Computed values

SevenNet-0 (machine-learned potential) predicts that MgYScAl (space group F4̄3m) has a lowest optical phonon at the zone centre (negative if imaginary) of 142.3 cm⁻¹.
DFT (r2SCAN) predicts that Co4Ni4AsP3 (space group I4mm) (at 10 GPa) has a lowest optical phonon at the zone centre (negative if imaginary) of 66.54 cm⁻¹.
EAM (force field) gives Zr4PdAg (space group I422) a lowest optical phonon at the zone centre (negative if imaginary) of 55.65 cm⁻¹.
AM05 predicts that Rb₂SiH₆ (space group Fm3̄m) has a lowest optical phonon at the zone centre (negative if imaginary) of 80.57 cm⁻¹.
DFT-PBEsol predicts that Mg₃Pd₆Ag₂Au (space group C2/m) has a lowest optical phonon at the zone centre (negative if imaginary) of 56.65 cm⁻¹.
PET-MAD-S 1.6 (machine-learned potential) predicts that YSi2 (space group P6/mmm) has a lowest optical phonon at the zone centre (negative if imaginary) of 167.7 cm⁻¹.
PET-OMat-S (machine-learned potential) predicts that Ti₃Sn (space group Pm3̄m) (+1.6% isotropic strain within the (001) plane) has a lowest optical phonon at the zone centre (negative if imaginary) of 148.2 cm⁻¹.
DFT-PBEsol predicts that In₂GaN₂As (space group P3m1) (applied [11̄00]–[112̄0] shear of +1.5%) has a lowest optical phonon at the zone centre (negative if imaginary) of 55.37 cm⁻¹.
DFT (LDA) predicts that Zr2CuAs4 (space group P-4m2) has a lowest optical phonon at the zone centre (negative if imaginary) of 84.23 cm⁻¹.
vdW-DF3-opt1 predicts that fluorite CaF₂ (applied [110]–[001] shear of +2.25%) has a lowest optical phonon at the zone centre (negative if imaginary) of 251.2 cm⁻¹.
PET-OMat-S+D3(BJ) (machine-learned potential) gives ordered AlSI₀.₅Br₀.₅ (space group Cm) a lowest optical phonon at the zone centre (negative if imaginary) of 37.28 cm⁻¹.
DFT-PBEsol predicts that Ti₃SnC (space group Pm3̄m) has a lowest optical phonon at the zone centre (negative if imaginary) of 169.9 cm⁻¹.
hybrid DFT (HSE06) predicts that NaBrF₂ (space group P6₃/mmc) (at a pressure of 8 GPa) has a lowest optical phonon at the zone centre (negative if imaginary) of -67.32 cm⁻¹.
r2SCAN+D3(BJ) predicts that TiMoReS₆ (space group Cm) (at a pressure of 1.5 GPa) has a lowest optical phonon at the zone centre (negative if imaginary) of 117.6 cm⁻¹.
DFT-PBEsol predicts that CdHgSe2 (space group Cm) (+1.5% biaxial strain in the (001) plane, other dimensions held) has a lowest optical phonon at the zone centre (negative if imaginary) of 23.99 cm⁻¹.
PET-OMAD-S (machine-learned potential) predicts that LaScPt₂Zn (space group I4̄m2) (-3% isotropic strain within the (001) plane) has a lowest optical phonon at the zone centre (negative if imaginary) of 71.73 cm⁻¹.
MACE-MPA-0 (machine-learned potential) predicts that Ga₂AlN₂As (space group P3m1) (constrained to the Ga₂AlN₂P lattice) has a lowest optical phonon at the zone centre (negative if imaginary) of 67.05 cm⁻¹.
DFT-PBEsol predicts that Li₂HgSnSeTe₃ (space group Cm) has a lowest optical phonon at the zone centre (negative if imaginary) of 30.26 cm⁻¹.
hybrid DFT (HSE06) gives ordered RbSnP₀.₅Sb₀.₅ (space group P3m1) a lowest optical phonon at the zone centre (negative if imaginary) of 34.39 cm⁻¹.
DFT-PBEsol predicts that tetragonal TlInTe₂ (space group I4/mcm) has a lowest optical phonon at the zone centre (negative if imaginary) of 23.59 cm⁻¹, a mean lattice thermal conductivity at 300 K of 0.480 W/(m K), a lattice thermal conductivity across the c axis at 300 K of 0.281 W/(m K), a lattice thermal conductivity along the c axis at 300 K of 0.879 W/(m K) and a mean lattice thermal conductivity at 300 K with a single isotope of each element of 0.482 W/(m K). Experimentally, it has a thermal conductivity of 0.5 W/(m K) (TlSe type), a thermal conductivity of 0.5 W/(m K) (295 K) and a thermal conductivity of 0.46 W/(m K) (303 K, lattice part).
HSE06+D3 gives AgNCO (space group P21/m) a lowest optical phonon at the zone centre (negative if imaginary) of 38.40 cm⁻¹.
PET-OMat-S (machine-learned potential) predicts that Sc₃Si (space group P6₃/mmc) has a lowest optical phonon at the zone centre (negative if imaginary) of 101.5 cm⁻¹.
DFT-PBEsol gives In₂SnTe₅ (space group P1) a lowest optical phonon at the zone centre (negative if imaginary) of 32.80 cm⁻¹.
optB88-vdW gives BaSr3O4 (space group Pm-3m) (+2% biaxial strain in the (001) plane) a lowest optical phonon at the zone centre (negative if imaginary) of 73.05 cm⁻¹.